Simulation summary

Q: What does PBE+U give for Gd<sub>6</sub>Ru<sub>2</sub>Ga (Immm)?
A: The lattice parameter a is 9.457 Å, the unit-cell edge length b is 9.531 Å and the length of lattice vector c is 10.47 Å.

Task: estimate the PBEsol result for Na<sub>4</sub>TiP<sub>2</sub>O<sub>9</sub> (Cmme) (+2% uniaxial strain parallel to [001]).
Answer: lattice parameter a 6.992 Å, unit-cell edge length b 15.47 Å, length of lattice vector c 7.759 Å, density 2.736 g/cm^3, mean NN distance 1.779 Å and minimum first-shell distance around P 1.526 Å

Q: What does PBE give for columbite TiO<sub>2</sub>?
A: The lattice parameter a is 4.584 Å, the unit-cell edge length b is 5.574 Å, the length of lattice vector c is 4.933 Å, the density is 4.208 g/cm^3 and the mean NN distance is 1.882 Å.
In experiments on TiO2 (Pbcn), a = 4.531, b = 5.501, c = 4.906 Å (powder, on the paper's own axes) and the density is 4.329 g/cm³ (TiO2 II (α-PbO2 type)).

Task: estimate the PBE result for Tb<sub>2</sub>Cr<sub>15</sub>Ir<sub>2</sub> (R-3m).
Answer: lattice parameter a 8.523 Å and length of lattice vector c 12.53 Å

Q: What does PBE give for GaAl<sub>3</sub>O<sub>6</sub> (R-3) (+2% uniaxial strain parallel to [11-20])?
A: The lattice parameter a is 4.875 Å, the length of lattice vector c is 26.43 Å, the density is 4.462 g/cm^3, the mean NN distance is 1.886 Å, the minimum first-shell distance around Al is 1.874 Å and the longest Al–X distance (X = first-shell neighbor) is 2.051 Å.

Q: What does PBEsol give for Pd<sub>3</sub>Ni<sub>3</sub>GeSi<sub>2</sub> (P-6) ((0001)-plane biaxial strain: -2%)?
A: The lattice parameter a is 6.027 Å, the length of lattice vector c is 3.570 Å, the density is 9.229 g/cm^3, the mean NN distance is 2.347 Å, the minimum first-shell distance around Ni is 2.302 Å and the longest Ni–X distance (X = first-shell neighbor) is 2.327 Å.

Task: estimate the r²SCAN result for AlInGa6Sb6As2 (Imm2).
Answer: lattice parameter a 8.605 Å, unit-cell edge length b 8.609 Å, length of lattice vector c 12.18 Å, density 5.300 g/cm^3, mean NN distance 2.594 Å and minimum first-shell distance around Sb 2.621 Å

Q: What does r²SCAN give for NaAgCl<sub>2</sub> (P3m1)?
A: The lattice parameter a is 3.959 Å, the length of lattice vector c is 19.09 Å, the density is 3.878 g/cm^3 and the mean NN distance is 2.783 Å.

Task: estimate the PBEsol result for TiWO<sub>5</sub> (Pmn2<sub>1</sub>).
Answer: lattice parameter a 3.779 Å, unit-cell edge length b 3.865 Å, length of lattice vector c 12.53 Å, density 5.659 g/cm^3 and mean NN distance 1.803 Å

Task: estimate the PBEsol result for Ta2O5 (Cmmm) (+2.4% biaxial strain in the (010) plane).
Answer: lattice parameter a 3.938 Å, unit-cell edge length b 12.84 Å, length of lattice vector c 3.958 Å, density 7.335 g/cm^3, mean NN distance 1.957 Å and minimum first-shell distance around O 1.901 Å
In the lab, unstrained Ta2O5 (β, orthorhombic) shows a density of 8.18 g/cm³.

Q: What does PBEsol give for Li<sub>2</sub>NiW<sub>2</sub>O<sub>8</sub> (P-1) ((010)-plane biaxial strain: -1%)?
A: The lattice parameter a is 4.835 Å, the unit-cell edge length b is 5.561 Å, the length of lattice vector c is 5.737 Å, the density is 7.247 g/cm^3, the mean NN distance is 1.871 Å and the minimum first-shell distance around Ni is 1.985 Å.
Measurements on Li2NiW2O8 (P-1) find a = 4.903, b = 5.597, c = 5.836 Å (powder XRD, on the paper's own axes).

Q: What does PBE+U give for CsMnTiF<sub>6</sub> (Imma)?
A: The lattice parameter a is 7.642 Å, the unit-cell edge length b is 7.736 Å and the length of lattice vector c is 10.81 Å.

Task: estimate the PBEsol result for a sheet of BiSbS3.
Answer: lattice parameter a 3.827 Å, unit-cell edge length b 14.12 Å, mean NN distance 2.553 Å and vertical distance between the top and bottom atoms 6.636 Å

Task: estimate the PBEsol result for PtAuCu<sub>2</sub>Zn<sub>4</sub> (Pmmm) (remark: doubtful).
Answer: lattice parameter a 3.520 Å

Task: estimate the PBEsol result for WCoPtNi (Pmmm) ((001)-plane biaxial strain: +0.8%).
Answer: lattice parameter a 3.553 Å, unit-cell edge length b 3.748 Å, length of lattice vector c 3.830 Å, density 16.17 g/cm^3, mean NN distance 2.582 Å and minimum first-shell distance around W 2.582 Å

Task: estimate the PBEsol result for Ge<sub>3</sub>Si<sub>3</sub>N<sub>8</sub> (C2) ((010)-plane biaxial strain: -1%).
Answer: lattice parameter a 9.276 Å, unit-cell edge length b 6.716 Å, length of lattice vector c 6.513 Å, density 4.750 g/cm^3, mean NN distance 1.759 Å and minimum first-shell distance around N 1.727 Å

Task: estimate the PBEsol result for TaNbSe5 (I4mm).
Answer: lattice parameter a 6.766 Å, length of lattice vector c 11.89 Å, density 4.079 g/cm^3, mean NN distance 2.426 Å, minimum first-shell distance around Nb 2.392 Å and longest Nb–X distance (X = first-shell neighbor) 2.467 Å

Q: What does PBE give for Li4Fe2SiGe (P-3m1)?
A: The lattice parameter a is 4.113 Å and the length of lattice vector c is 15.93 Å.

Task: estimate the LDA result for La<sub>2</sub>Ag<sub>4</sub>PbGa (R-3m).
Answer: lattice parameter a 4.974 Å, length of lattice vector c 24.07 Å, density 9.522 g/cm^3 and mean NN distance 2.900 Å

Task: estimate the PBE result for HgTe (P3<sub>2</sub>21).
Answer: lattice parameter a 4.756 Å, length of lattice vector c 10.44 Å, density 7.997 g/cm^3, mean NN distance 2.738 Å, minimum first-shell distance around Hg 2.738 Å and longest Hg–X distance (X = first-shell neighbor) 2.738 Å
In experiments on HgTe (cubic, F-43m), the density is 8.09 g/cm³.

Q: What does PBE give for SiO<sub>2</sub> (Pna2<sub>1</sub>)?
A: The lattice parameter a is 5.137 Å, the unit-cell edge length b is 7.130 Å, the length of lattice vector c is 5.097 Å, the density is 2.138 g/cm^3, the mean NN distance is 1.625 Å and the minimum first-shell distance around O is 1.625 Å.
Measurements on SiO2 (amorphous, fused quartz fiber) find a density of 2.2 g/cm³.

Task: estimate the PBE result for MnP-type NiGe (-2.25% uniaxial strain parallel to [100]).
Answer: lattice parameter a 5.269 Å, unit-cell edge length b 3.532 Å, length of lattice vector c 5.859 Å, density 8.000 g/cm^3, mean NN distance 2.346 Å and minimum first-shell distance around Ge 2.346 Å
When NiGe (Pnma) is measured, a = 5.4, b = 3.45, c = 5.85 Å (powder, X-ray diffraction, on the paper's own axes).

Q: What does PBEsol give for HfZr<sub>3</sub>O<sub>8</sub> (P-4m2) (-2% uniaxial strain parallel to [110])?
A: The lattice parameter a is 3.553 Å, the length of lattice vector c is 10.38 Å, the density is 7.353 g/cm^3, the mean NN distance is 2.064 Å, the minimum first-shell distance around O is 2.059 Å and the longest O–X distance (X = first-shell neighbor) is 2.066 Å.

Task: estimate the rev-vdW-DF2 result for GeBi2Sb2Te7 (P-3m1) (+1.5% biaxial strain in the (0001) plane).
Answer: lattice parameter a 4.413 Å, length of lattice vector c 23.38 Å, density 6.855 g/cm^3, mean NN distance 3.075 Å, minimum first-shell distance around Sb 3.047 Å and longest Sb–X distance (X = first-shell neighbor) 3.214 Å